DFT results

PBE predicts that CoNiGeSi (Pmm2) (+0.8% axial strain in the [001] direction) (remark: doubtful: it relaxed to a cell whose proportions differ from the given one's by over 8%) has a DOS within ~0.2 eV of E$_F$ of 0.572 states/eV per atom, a mean magnitude of the group velocity on the Fermi surface of 2.935 10⁵ m/s, a strain energy E$_s$ of 0.648 meV/atom and a σ (uniaxial, tension positive) of 2.133 GPa. r2SCAN+rVV10 gives WPtSe$_4$ (P2/m) (at 0.5 gigapascals) a calculated energy gap of 0.00 eV. Experiment gives unstrained TiO2 (P42/mnm) a volume of 10.41 Å³/atom (diffraction). PBEsol predicts that rutile TiO$_2$ (P4$_2$/mnm) ((001) in-plane biaxial strain of +1%) has a volume per atom of 10.5 Å^3/atom. PET-OMAD-S (machine-learned potential) gives NbV$_4$Mo (F$\bar{4}$3m) a lowest q = 0 optical phonon frequency ν$_{opt}$ (minus sign if imaginary) of 164.1 cm^-1. PBE gives TaGa3 (I4/mmm) a lowest q = 0 optical phonon frequency ν$_{opt}$ (minus sign if imaginary) of 99.29 cm^-1. When ZnGeN2 (Pna21) at ambient pressure is measured, the band gap is 3.42 eV (powder). LDA predicts that ZnGeN2 (P-6m2) (at 12 GPa) has a calculated energy gap of 0.00 eV. GFN1-xTB (tight binding) predicts that SnSiGe (Cm) ((100) in-plane biaxial strain of +0.8%) has a lowest q = 0 optical phonon frequency ν$_{opt}$ (minus sign if imaginary) of 45.96 cm^-1. PBE gives Ba$_2$ZrSnO$_6$ (Fm$\bar{3}$m) (-0.75% axial strain in the [111] direction) a volume per atom of 14.8 Å^3/atom. r2SCAN predicts that WGeSi (Amm2) (under uniaxial strain of +2% in the [010] direction, other dimensions fixed) has an average nearest-neighbor distance of 2.614 angstrom, a min. Ge–1NN distance of 2.598 angstrom and a longest Ge bond length in the first coordination shell of 2.740 angstrom. PBE gives an ultrathin sheet of TiHfS$_2$Se$_2$ (remark: doubtful: it includes the strain energy of another functional's geometry) an E$_{form}$ of -1.21 eV/atom. Measurements on SiS2 (I-42d) find a volume of 21.34 Å³/atom (diffraction). LDA gives SiS$_2$ (Pa$\bar{3}$) a volume per atom of 15.1 Å^3/atom. Measurements on K2Pb2Si2O7 (P-3) find a = 5.63, c = 7.59 Å (powder, X-ray diffraction). PBE gives K$_2$Pb$_2$Si$_2$O$_7$ (P$\bar{3}$) an a of 5.739 angstrom, a lattice constant c of 7.841 angstrom, a mass density of 4.906 g/cm^3 and an average nearest-neighbor distance of 1.926 angstrom. r2SCAN gives V$_3$Pb (P6$_3$/mmc) ((0001) in-plane biaxial strain of +0.5%) an a of 5.759 angstrom, a lattice constant c of 4.512 angstrom, a mass density of 9.228 g/cm^3, an average nearest-neighbor distance of 2.601 angstrom, a min. V–1NN distance of 2.505 angstrom and a longest V bond length in the first coordination shell of 3.254 angstrom. PBE predicts that TiVO4 (I-4m2) has a net magnetization of 0.16 μ_B/atom. Measurements on GeO2 (P42/mnm) find a band gap of 4.68 eV (rutile). GW (G₀W₀@PBE) predicts that rutile GeO$_2$ has a calculated direct gap E$_g$,dir of 3.053 eV. WC gives Li2Zn (P6/mmm) a DOS within ~0.2 eV of E$_F$ of 0.383 states/eV per atom, a mean magnitude of the group velocity on the Fermi surface of 8.337 10⁵ m/s and an elastic constant C$_{12}$ of 16.46 GPa.